Simulation summary

formula  space group  case  lab value  functional  remark  highest-frequency Γ mode without LO–TO splitting [cm^-1]
Ga4InBSb6  P3m1, No. 156  -  -  PET-MAD-S 1.6+D3(BJ) (machine-learned potential)  without LO-TO splitting  544
Ni2PtCo  P4/mmm, No. 123  -  -  hybrid DFT (HSE06)  doubtful: it relaxed to a cell whose proportions differ from the given one's by over 8%; without LO-TO splitting  249
BaPtSe  P63/mmc  -  -  DFT-PBEsol  without LO-TO splitting  127
GaIn3As3Sb  Pm, No. 6  cell parameters taken from In3GaP3Sb  -  DFT-PBEsol  without LO-TO splitting  252
delafossite cuprous aluminate  R-3m, No. 166  -0.8% [11-20] uniaxial strain  unstrained CuAlO2 (delafossite, R-3m): highest zone-centre phonon = 767 cm⁻¹ (powder, Raman spectroscopy)  DFT-PBEsol  without LO-TO splitting  754
YLa2Mg  P4mm, No. 99  -1.6% isotropic strain within the (001) plane  -  MACE-MPA-0 (machine-learned potential)  without LO-TO splitting  191
Sr3Na3AsSb2  P-62m, No. 189  under 4.5 GPa pressure  -  vdW-DF2  without LO-TO splitting  215
rock-salt HfN  Fm-3m  +1.8% shear strain between [001] and [110]  -  vdW-DF3-opt2  without LO-TO splitting  495
FeV3Ti2  R-3m, No. 166  -  -  MACE-MPA-0 (machine-learned potential)  doubtful: it relaxed to a cell whose proportions differ from the given one's by over 8%; without LO-TO splitting  212
Hg2STe  P3m1  -  -  DFT (r2SCAN)  without LO-TO splitting  260
CoRhBaSb2  I-4m2, No. 119  -  -  DFT (r2SCAN)  without LO-TO splitting  211
MoCs2OF5  I4mm, No. 107  -  -  PET-OMat-S (machine-learned potential)  without LO-TO splitting  846
ordered Hg0.5Zn0.5Te  I-42d, No. 122  under 1.5 GPa pressure  -  DFT (r2SCAN)  without LO-TO splitting  189
Ti3SbGa2N2  P3m1, No. 156  -  -  MACE-MPA-0 (machine-learned potential)  without LO-TO splitting  501
NS2O  P-1  at 4 GPa  -  PET-OMAD-S+D3(BJ) (machine-learned potential)  without LO-TO splitting  1130
SnCd2SiAs4  I-4, No. 82  -  -  DFT (r2SCAN)  without LO-TO splitting  371
HgTe  F-43m  -  HgTe (zinc blende, F-43m): highest zone-centre phonon = 116 cm⁻¹ (film, 1.5 K, resonant Raman scattering)  DFT-PBEsol  without LO-TO splitting  110
GaNi8  I4/mmm, No. 139  -  -  PET-OMat-S (machine-learned potential)  without LO-TO splitting  265
Ge4RuP4  P1, No. 1  +3% isotropic strain within the (001) plane  -  hybrid DFT (HSE06)  without LO-TO splitting  411
Ge3Ga3Sb3SeS2  P31m, No. 157  -  -  r2SCAN+D3(BJ)  without LO-TO splitting  302
Ga3In2As2Sb3  R3m, No. 160  -0.5% isotropic strain within the (10-10) plane  -  DFT-PBEsol  without LO-TO splitting  247
ZrGe3S2Se6  Pm, No. 6  -  -  r2SCAN+D3(BJ)  without LO-TO splitting  335
arsenic(III) oxide  P31c, No. 159  -  As2O3 (P21/c): highest zone-centre phonon = 814 cm⁻¹ (Raman)  DFT (r2SCAN)  without LO-TO splitting  778
ordered W0.5Mo0.5S2  R3m, No. 160  -  -  GFN1-xTB (tight binding)  doubtful: it relaxed to a cell whose proportions differ from the given one's by over 8%; without LO-TO splitting  443